Calculated properties

BInSb2 (No. 115) / PET-MAD-S 1.6 (machine-learned potential) / elastic tensor component C44: 41.07 GPa / ν (Hill average): 0.288 / Vickers hardness (empirical model): 4.597 GPa / longitudinal wave velocity of the polycrystalline aggregate: 4.129 km s⁻¹ / transverse sound velocity vt of the polycrystalline aggregate: 2.253 km s⁻¹ / Debye temperature ΘD from the average sound velocity: 254.0 K
ZrSiC2 (P63mc) / PET-OMat-S (machine-learned potential) / elastic tensor component C44: 36.22 GPa
YScInN3 (I4mm) / MACE-MPA-0 (machine-learned potential) / elastic tensor component C44: 109.2 GPa
bcc Cr / GGA-PBEsol (remark: doubtful) / elastic tensor component C44: 106.4 GPa / ν (Hill average): 0.296 / longitudinal wave velocity of the polycrystalline aggregate: 7.713 km s⁻¹ / transverse sound velocity vt of the polycrystalline aggregate: 4.154 km s⁻¹ / Debye temperature ΘD from the average sound velocity: 617.3 K; vs experimental value: C44 99 GPa (bcc, 298 K), Poisson's ratio 0.21 (isotropic), longitudinal speed of sound 6622 m/s (bcc, polycrystal), transverse speed of sound 4.005 km/s (polycrystal, 293 K), Debye temperature 630 K (low-temperature value)
wurtzite AsIn (No. 186) / BLYP (remark: doubtful) / elastic tensor component C44: 19.26 GPa / ν (Hill average): 0.256 / Vickers hardness (empirical model): 3.361 GPa / longitudinal wave velocity of the polycrystalline aggregate: 3.705 km s⁻¹ / transverse sound velocity vt of the polycrystalline aggregate: 2.122 km s⁻¹ / Debye temperature ΘD from the average sound velocity: 221.4 K; vs experimental value: AsIn (F-43m): Poisson's ratio 0.28 (polycrystal), longitudinal speed of sound 4.28 km/s, transverse speed of sound 2.35 km/s, Debye temperature 249 K (bulk value); AsIn (sphalerite, F-43m): Vickers hardness 3.3 GPa
LaN (No. 225), on the lattice of LaO / GGA-PBEsol / elastic tensor component C44: 62.16 GPa / ν (Hill average): 0.313 / longitudinal wave velocity of the polycrystalline aggregate: 5.989 km s⁻¹ / transverse sound velocity vt of the polycrystalline aggregate: 3.122 km s⁻¹ / Debye temperature ΘD from the average sound velocity: 407.9 K; vs experimental value: unstrained LaN (B1, Fm-3m): Debye temperature 300 K (calorimetric, computed per mole of metal atoms only, low-temperature specific heat)
SnPbSi6 (R3m), on the lattice of SnGeSi6 / GGA-PBE / elastic tensor component C44: 33.64 GPa / ν (Hill average): 0.293 / longitudinal wave velocity of the polycrystalline aggregate: 5.338 km s⁻¹ / transverse sound velocity vt of the polycrystalline aggregate: 2.889 km s⁻¹ / Debye temperature ΘD from the average sound velocity: 340.2 K
CsCl-type LaIn (Pm-3m) / GGA-PBEsol / elastic tensor component C44: 41.00 GPa / ν (Hill average): 0.321
GeSi3 (No. 156) / GFN1-xTB (tight binding) / elastic tensor component C44: 31.94 GPa / ν (Hill average): 0.283 / Vickers hardness (empirical model): 6.202 GPa / longitudinal wave velocity of the polycrystalline aggregate: 6.854 km s⁻¹ / transverse sound velocity vt of the polycrystalline aggregate: 3.772 km s⁻¹ / Debye temperature ΘD from the average sound velocity: 442.9 K
BrSi2Y3 (No. 164) / PET-OMAD-S (machine-learned potential) / elastic tensor component C44: 36.96 GPa
MgO6Zn5 (No. 146) / rigid-ion Morse (force field) / elastic tensor component C44: 42.51 GPa
TiNbCSi (R3m) / MACE-MPA-0 (machine-learned potential) / elastic tensor component C44: 64.16 GPa / ν (Hill average): 0.318 / longitudinal wave velocity of the polycrystalline aggregate: 6.793 km s⁻¹ / transverse sound velocity vt of the polycrystalline aggregate: 3.510 km s⁻¹ / Debye temperature ΘD from the average sound velocity: 489.0 K
Sn3STe2 (P-3m1) / SevenNet-l3i5 (machine-learned potential) / elastic tensor component C44: 34.86 GPa / ν (Hill average): 0.289 / longitudinal wave velocity of the polycrystalline aggregate: 3.492 km s⁻¹ / transverse sound velocity vt of the polycrystalline aggregate: 1.901 km s⁻¹ / Debye temperature ΘD from the average sound velocity: 203.7 K
AlInS3 (No. 194) / SevenNet-0 (machine-learned potential) / elastic tensor component C44: 32.66 GPa / ν (Hill average): 0.369 / longitudinal wave velocity of the polycrystalline aggregate: 5.324 km s⁻¹ / transverse sound velocity vt of the polycrystalline aggregate: 2.425 km s⁻¹ / Debye temperature ΘD from the average sound velocity: 293.9 K
BrNa2PRb2 (No. 99) / PET-MAD-S 1.6 (machine-learned potential) / elastic tensor component C44: 7.24 GPa / ν (Hill average): 0.268 / longitudinal wave velocity of the polycrystalline aggregate: 3.241 km s⁻¹ / transverse sound velocity vt of the polycrystalline aggregate: 1.826 km s⁻¹ / Debye temperature ΘD from the average sound velocity: 188.8 K
Ni5Pd (No. 164) / MACE-MPA-0 (machine-learned potential) / elastic tensor component C44: 58.27 GPa / ν (Hill average): 0.332 / longitudinal wave velocity of the polycrystalline aggregate: 5.555 km s⁻¹ / transverse sound velocity vt of the polycrystalline aggregate: 2.788 km s⁻¹ / Debye temperature ΘD from the average sound velocity: 408.8 K
CSi11 (No. 156) / MACE-MPA-0 (machine-learned potential) / elastic tensor component C44: 41.56 GPa
Hg (No. 166) / PET-MAD-S 1.6 (machine-learned potential) / elastic tensor component C44: 7.14 GPa
Ga2InP3 (No. 186) / SevenNet-l3i5+D3(BJ) (machine-learned potential) / elastic tensor component C44: 26.84 GPa / ν (Hill average): 0.291 / Vickers hardness (empirical model): 5.005 GPa / longitudinal wave velocity of the polycrystalline aggregate: 5.066 km s⁻¹ / transverse sound velocity vt of the polycrystalline aggregate: 2.749 km s⁻¹ / Debye temperature ΘD from the average sound velocity: 326.4 K
CoIr2RuSi8 (No. 99) / MACE-MPA-0 (machine-learned potential) / elastic tensor component C44: 49.67 GPa
TaNbC2 (P4/mmm) / PET-OMAD-S (machine-learned potential) / elastic tensor component C44: 100.3 GPa
hexagonal diamond Sn / GGA-PBEsol / elastic tensor component C44: 18.53 GPa / ν (Hill average): 0.272 / Vickers hardness (empirical model): 3.432 GPa / longitudinal wave velocity of the polycrystalline aggregate: 3.583 km s⁻¹ / transverse sound velocity vt of the polycrystalline aggregate: 2.004 km s⁻¹ / Debye temperature ΘD from the average sound velocity: 203.4 K; vs experimental value: Sn (I41/amd): Vickers hardness 5 kgf/mm², longitudinal speed of sound 3400 m/s, or 3.4 km/s (298 K, approximate typical value), transverse speed of sound 1.67 km/s (298 K); Sn (phase not stated): Debye temperature 195 K (calorimetric, low-temperature limit); Sn (tetragonal, I41/amd): Poisson's ratio 0.33 (298 K)
Al5PAs4 (I-4m2) / GFN1-xTB (tight binding) / elastic tensor component C44: 39.88 GPa / ν (Hill average): 0.310 / Vickers hardness (empirical model): 4.463 GPa / longitudinal wave velocity of the polycrystalline aggregate: 5.472 km s⁻¹ / transverse sound velocity vt of the polycrystalline aggregate: 2.873 km s⁻¹ / Debye temperature ΘD from the average sound velocity: 343.5 K
AsCu2F (No. 115) / vdW-DF-cx / elastic tensor component C44: -3.43 GPa